Simulation summary

Formula  Symmetry  System  measured  Method  Cell volume per atom [A^3/atom]
ordered Mg0.5Cd0.5Sc  P4/mmm, #123  -  -  PET-OMat-S (machine-learned potential)  22.6
NaMnCl3  R-3  -  volume = 23.36 Å³/atom (diffraction)  HSE06  23.8
CoAl4  I4/mmm, #139  -  -  PBEsol  14.3
MgCo5  P-62m, #189  -  -  PBEsol  11.3
CdAgPt2In2  P-4m2, #115  -  -  vdW-DF-cx  21.3
Hg3Se2Te  P3m1, #156  -  -  PBEsol  30.8
Hg2TeSe  P-4m2  -  -  r²SCAN  32.5
EuGe2-type barium silicide  -  +0.75% isotropic strain within the (0001) plane  unstrained BaSi2 (P-3m1): volume = 25.20 Å³/atom (diffraction)  PBEsol+D3  24.3
Hf2NbAlC4  Pmmm  -  -  r²SCAN  11.6
Mn2GaBi3  P-4m2, #115  -  -  PBEsol  21.5
Na2BaP2  I4/mmm, #139  -  -  SCAN+rVV10  24.4
ordered SrS0.2Se0.8  I4/mmm, #139  P = 4 GPa  -  r²SCAN  28.1
TiMoInC  P-6m2  -  -  PET-OMAD-S (machine-learned potential)  14.4
CrPtPdCu  F222, #22  -  -  optPBE-vdW  14.2
KLaSSe  R3m, #160  -  -  PBEsol  29.7
Ca4Si2Se7S  Pm  +0.8% biaxial strain in the (100) plane  -  PET-OMAD-S+D3(BJ) (machine-learned potential)  23.5